Calculated properties

Experimentally, RuSi4P4 (P1) has a band gap of 1.9 eV (powder, diffuse reflectance).
Q: What does G₀W₀@r2SCAN, with r2SCAN's spin-orbit correction give for RuSi4P4 [P1] (light: lamp, lifetime: 1, gap: G0W0, bands: semilocal)?
A: The computed band gap in the cell is 1.94 eV.

Q: What does DFT-r2SCAN give for the (3 0 1) surface of RhAu8 [I4/mmm]?
A: The work function is 5.26 eV.

Q: What does r2SCAN+rVV10 give for BaAg2SiTe4 [I222]?
A: The shear modulus is 13 GPa and the Young's modulus is 34 GPa.

Q: What does DFT-PBEsol give for the (2 1 0) surface of A15 Ti3Au?
A: The surface energy is 2.33 J/m².

Task: estimate the DFT-r2SCAN result for the (10-10) surface of kagome iron monostannide.
Answer: surface energy 1.02 J/m²

Q: What does DFT-r2SCAN give for the (01-13) surface of TiTaN [P3m1]?
A: The surface energy is 2.99 J/m².

Q: What does DFT-r2SCAN give for the (0 1 0) surface of LiAuS [Fddd]?
A: The ionization potential is 5.37 eV.

Task: estimate the DFT-r2SCAN result for Ba2CuIrO6 [I4/m].
Answer: bulk modulus 123 GPa

Q: What does DFT-r2SCAN give for Ti4TaN4 [I4/m]?
A: The net moment is 0.00 μB per atom.

Q: What does DFT-r2SCAN give for Cs2SiO2(OH)2 [P-1]?
A: The energy of formation is -2.05 eV per atom.

Q: What does DFT-r2SCAN give for the (10-11) surface of hexagonal LiZnSb [P63mc]?
A: The surface energy is 0.57 J/m².

Q: What does DFT-r2SCAN give for TmMn6Sn6 [P6/mmm]?
A: The volume is 19.1 Å³ per atom.

Q: What does DFT-r2SCAN give for the (3 2 1) surface of Zr2Ir [I4/mcm]?
A: The work function is 3.65 eV.

Q: What does DFT-r2SCAN give for LaBi2O4Br [P21/c]?
A: The density is 7.58 g/cm³, the energy above competing phases is 6 meV/atom and the cohesive energy is 4.77 eV/atom.

In the lab, TaB2 (P6/mmm) shows a bulk modulus of 336.3 GPa (AlB2-type hexagonal, powder, equation of state from high-pressure X-ray diffraction).
Q: What does DFT-PBEsol give for AlB2-type tantalum diboride [P6/mmm]?
A: The bulk modulus is 320 GPa.

Task: estimate the DFT-HSE06 result for Bi2MoO6 [Cmce].
Answer: computed least direct gap 1.19 eV

Q: What does DFT-r2SCAN give for the (11-23) surface of Fe6Ga [R-3m]?
A: The work function is 4.27 eV.

Task: estimate the DFT-r2SCAN result for the (111) surface of AuBe5-type ZrNi5 [F-43m] (another cut).
Answer: surface energy 2.40 J/m²

Task: estimate the DFT-r2SCAN result for Ca3Zn2Ge3 [Cmcm] (remark: metallic, and in good metals electrons carry most of the heat).
Answer: Debye mean of the sound speeds 3.35 km/s, highest sound speed in any direction 5.34 km/s, lowest sound speed in any direction 2.57 km/s, acoustic impedance of a polycrystal 22.7 MRayl and least lattice thermal conductivity at 300 K by Cahill's model 0.74 W/(m K)

Q: What does DFT-r2SCAN give for TiNb3Al2C2 [P3m1]?
A: The volume is 14.4 Å³ per atom.

Task: estimate the diffusion Monte Carlo on cohesion (with LDA's fixed nodes) result for cesium hexafluorobromate(V) (CsBrF6) [R-3].
Answer: cohesive energy by diffusion Monte Carlo 2.30 eV per atom

Task: estimate the r2SCAN+U result for YFeW2O8 [P-1].
Answer: energy of formation -2.48 eV per atom

Task: estimate the AFQMC on cohesion (with the RPA's size correction) result for CdIn2SiAs4 [I-42m].
Answer: cohesive energy by AFQMC 3.113 eV per atom and share of the cohesive energy that comes from correlation 52 %

Task: estimate the the RPA on formation and cohesion (on r2SCAN's orbitals) result for InSbTe3 [R3m].
Answer: cohesive energy by the RPA 2.60 eV per atom and formation energy by the RPA -0.227 eV per atom

Q: What does DFT-r2SCAN give for the (1 1 0) surface of CdIn2SnAs4 [I-42m]?
A: The surface energy is 0.57 J/m².

As measured, VN (B1, Fm-3m) has a formation enthalpy of -217.3 kJ/mol.
Q: What does DFT-r2SCAN give for WC-type VN [P-6m2]?
A: The energy of formation is -1.35 eV per atom.

Q: What does DFT-r2SCAN give for Y3Ru [Pnma]?
A: The net moment is 0.00 μB per atom.

Q: What does DFT-r2SCAN give for PbCu2SeS2 [Cmc2_1]?
A: The net moment is 0.00 μB per atom.

Q: What does the free ion's multiplets give for Dy5BS4 [I4/m]?
A: The free f ion's effective moment at 300 K is 10.6 μB.

Q: What does DFT-r2SCAN give for L10-ordered FeAu?
A: The volume is 15.1 Å³ per atom.

Q: What does derived from r2SCAN and from the RPA on formation and cohesion (on r2SCAN's orbitals) give for orthorhombic platinum monosilicide?
A: The disagreement between the RPA's formation energy and the functional's is 0.07 eV per atom.

Q: What does DFT-r2SCAN give for the (001) surface of ScIr2B2 [I4/mmm]?
A: The surface energy is 1.97 J/m².